DFT results

hexagonal ordered Ti0.75Hf0.25 (space group No. 194) was studied in GGA-PBEsol, where its formation energy equals 0.02 eV/atom. reidite (O4SiZr) (space group No. 88) (at 15 GPa) was studied in LAK, where its volume equals 9.5 Å³/atom. Experimentally, O4SiZr (I41/a) at ambient pressure has a volume of 9.81 Å³/atom (diffraction). monoclinic Ag2O4SiZn (space group No. 7) (+3% (001) biaxial strain) was studied in r²SCAN, where its volume equals 13.3 Å³/atom. When unstrained Ag2O4SiZn (Pc) is measured, the volume is 12.98 Å³/atom (diffraction). Within r²SCAN, ThSeF2 (space group Pmmn) is found to have a volume of 17.4 Å³/atom. Within AM05, tetragonal AuNbTa (space group No. 129) is found to have a density of states within about 0.2 eV of the Fermi level of 0.685 states/eV per atom. Within HSE03, hexagonal P2Sc (space group No. 191) is found to have a volume of 16.6 Å³/atom. Within BLYP, CaMg2N2 (space group P-3m1) (-0.75% uniaxial strain along [0001]) is found to have a volume of 13.5 Å³/atom. 4H-CSi (space group No. 186) (at 5 GPa) was studied in r2SCAN0, where its calculated band gap equals 4.14 eV. When CSi (4H, P63mc) at ambient pressure is measured, the band gap is 3.26 eV (indirect). orthorhombic Ru2TaW3 (space group No. 65) was studied in r²SCAN, where its volume equals 15.5 Å³/atom. Within r2SCAN+rVV10+SOC, tetragonal AlCuGa4Te8 (space group No. 111) is found to have a formation energy of -0.38 eV/atom. orthorhombic CuNbNi6 (space group No. 65) was studied in vdW-DF2, where its density of states within about 0.2 eV of the Fermi level equals 0.999 states/eV per atom. tetragonal CoP2Y (space group No. 119) was studied in GGA-PBEsol, where its elastic Debye temperature equals 513.4 K. rhombohedral CrF6Zn (space group No. 148) was studied in PET-OMat-S (machine-learned potential), where its volume equals 13.2 Å³/atom. monoclinic O2Sr (space group No. 15) (at 5 GPa) was studied in GGA-PBEsol, where its lowest optical phonon at the zone centre (negative if imaginary) equals 43.43 cm⁻¹. tetragonal NiPd5 (space group No. 123) was studied in HSE (remark: doubtful), where its volume equals 14.5 Å³/atom. Within AM05, Ta2PtAg3 (space group R-3m) is found to have a density of states within about 0.2 eV of the Fermi level of 1.339 states/eV per atom.